With r2SCAN, we obtain for V$_{3}$PtSi$_{4}$ [Pm] a magnetic moment of 0.36 μB per atom.
With PBEsol, we obtain for CrVO3 [R3c] (remark: doubtful: two programs disagree under PBEsol) a magnetic moment of 1.00 μB per atom.
With LDA, we obtain for IrCoCuAl [F$\bar{4}$3m] a magnetic moment of 0.23 μB per atom.
Measurements on NiFe (alloy, Fm-3m) find a saturation moment per atom of 1.64 μB (magnetic induction). Calculations on L10 NiFe (starting from the P4/mmm structure) with r2SCAN yield a magnetic moment of 1.76 μB per atom.
Calculations on Sr$_{3}$Ni$_{2}$O$_{5}$ [Immm] (+1.2% equibiaxial strain in (100)) with vdW-DF2 yield a magnetic moment of 0.11 μB per atom.
Calculations on LaCoAgSi2 [I-4m2] with PBE yield a magnetic moment of 0.22 μB per atom.
With PBE+U, we obtain for Gd$_{2}$MoC$_{2}$ [Pnma] a magnetic moment of 2.87 μB per atom.
Calculations on Fe$_{5}$PtNi$_{4}$ [P4/mmm] (shear strain of +3.6% between the [100] and [001] directions) with PBEsol yield a magnetic moment of 1.61 μB per atom.